DFT results

| compound | space group | system | functional | remark | result | experimental value |
|---|---|---|---|---|---|---|
| B2PSb | R3m | (11-20) biaxial strain, ε = +4.5% | HSE | - | computed band-gap energy 0.59 eV | - |
| Ba2SrLa3N3O3 | Cm | - | r²SCAN+D3(BJ) | - | atomic volume 19.1 Å³/atom | - |
| Ti2Ta2Mo | P-1 | - | HSE12s | - | density of states N(E) averaged over approximately EF ± 0.4 eV 0.920 states/eV per atom | - |
| AlGa3C2O2 | Fmm2 | - | HSE | - | E_form -0.81 eV/atom | - |
| BaGa2Ge2 | I4/mmm | - | PET-OMat-S (machine-learned potential) | - | Hill-averaged shear modulus GH 11.60 GPa; Hill-averaged Young's modulus 32.08 GPa; elastic constant C11 54.97 GPa; elastic constant C12 37.06 GPa; elastic constant C13 40.81 GPa; elastic constant C33 67.50 GPa | - |
| Sc3In2AlN6 | P-3m1 | - | r²SCAN+rVV10 | - | computed minimum direct band gap 2.643 eV | - |
| CaAuCu4 | F-43m | - | PET-MAD-S 1.6 (machine-learned potential) | - | atomic volume 14.8 Å³/atom | - |
| YSH | P63/mmc | (11-20) biaxial strain, ε = -1% | r²SCAN | - | E(ε) − E(0) 2.071 meV atom⁻¹; direction-averaged in-plane stress σip (positive for tension) -2.229 GPa | - |
| Ba2Sr2Cd4Si3Ge | I4mm | - | GAM | - | computed band-gap energy 0.00 eV | - |
| ZnAl3 | Cmmm | - | MACE-MPA-0 (machine-learned potential) | - | atomic volume 16.3 Å³/atom | - |
| CsNaPdH2 | I4mm | - | PET-MAD-S 1.6 (machine-learned potential) | - | atomic volume 22.3 Å³/atom | - |
| HfGaAs | P4/nmm | - | GGA-PBEsol | - | bulk resistivity at room temperature 30.3 μΩ cm | - |
| Sn3S2Se2Te2 | P3m1 | - | r²SCAN+D3(BJ) | - | lowest Γ-point phonon frequency excluding acoustic modes (imaginary reported as negative) 17.91 cm-1 | - |
| Ti2AlN | R3m | - | GGA-PBEsol | - | density of states N(E) averaged over approximately EF ± 0.2 eV 0.464 states/eV per atom; ⟨vF⟩ 3.513 10⁵ m/s; free-carrier plasma energy averaged over all directions 3.719 eV; intraband plasma frequency ωp (E ∥ ab) 4.095 eV; c-axis Drude plasma frequency 2.823 eV; ρ0λ averaged over transport directions 14.33 10⁻¹⁶ Ω m² | - |
| SrGaB2O6 | R-3 | +1% biaxial strain in the (0001) plane | r²SCAN | - | strain along the (0001) plane normal -1.409 % | - |
| Zr3AgZn2 | P4/mmm | (001) biaxial strain, ε = +1.6% | PET-MAD-S 1.6 (machine-learned potential) | - | lowest Γ-point phonon frequency excluding acoustic modes (imaginary reported as negative) 81.74 cm-1 | - |
| Mg2CoO3 | P-3m1 | - | PBEsol+DMFT | - | largest persistent d-electron local moment in the paramagnet 2.880 Bohr magnetons; maximum instantaneous local moment of a d shell 2.900 Bohr magnetons | - |
| WC-type ZrS | P-6m2 | - | GFN1-xTB (tight binding) | - | atomic volume 19.9 Å³/atom | ZrS (P4/nmm): volume 19.88 Å³/atom (diffraction) |
| Pt2CoNi | C2/m | - | HSE | - | lowest Γ-point phonon frequency excluding acoustic modes (imaginary reported as negative) 122.4 cm-1 | - |
| ZnSe | P42/mnm | - | GGA-PBEsol | - | static k value 9.6 | ZnSe (phase not stated): static permittivity 9.1 (single crystal, low frequency, cubic) |
| Ca2ScTaO6 | R-3 | - | SevenNet-0 (machine-learned potential) | - | elastic constant C44 31.57 GPa; Poisson's ratio (Voigt–Reuss–Hill average) 0.344 | - |
| YRhH6 | R-3m | - | r²SCAN | without LO-TO splitting | ω_max(Γ) 2069 cm-1 | - |
| LiBa2AgBi2 | P-6m2 | - | GGA-PBEsol | - | atomic volume 32.0 Å³/atom | - |
| ordered Mg0.2Zn0.8O | I4/m | - | HSE | - | computed minimum direct band gap 4.276 eV; orientationally averaged effective hole mass (harmonic average) 0.894 m₀ | Mg0.2Zn0.8O (alloy, Fm-3m): smallest direct gap 4.73 eV (film, abstract says band gap) |
| AlTiSiN | P63mc | - | MACE-MPA-0 (machine-learned potential) | doubtful: it relaxed to a cell whose proportions differ from the given one's by over 8% | bulk modulus 153 GPa | - |
| Fe2Co2Al | R-3m | - | GGA-PBEsol | - | density of states N(E) averaged over approximately EF ± 0.2 eV 0.561 states/eV per atom; spin polarization near the Fermi level -21.13 %; Hill-averaged shear modulus GH 101.7 GPa; Hill-averaged Young's modulus 260.6 GPa; elastic constant C11 386.3 GPa; elastic constant C12 128.3 GPa | - |
| ordered Sn0.625Si0.375 | Pm | - | r²SCAN | - | E_form 0.15 eV/atom | - |
| Bi3AsTe6 | R3m | - | GW (G₀W₀@HSE06) | - | computed minimum direct band gap 0.602 eV | - |
| OsO4 | I-42m | at 8 GPa | DD-r²SCANH | - | computed minimum direct band gap 5.468 eV | - |
| RuB | P-6m2 | (10-10) biaxial strain, ε = -2% | r²SCAN | without LO-TO splitting | ω_max(Γ) 579 cm-1 | - |
| TiSeTe | P3m1 | - | HSE | - | density of states N(E) averaged over approximately EF ± 0.2 eV 0.258 states/eV per atom; ⟨vF⟩ 3.705 10⁵ m/s | - |
| corundum-type In2O3 | R-3c | +1.5% biaxial strain in the (11-20) plane, other dimensions held | GGA-PBEsol | without LO-TO splitting | ω_max(Γ) 561 cm-1 | unstrained In2O3 (R-3c): highest zone-centre phonon 590.3 cm⁻¹ (powder, room-temperature Raman scattering) |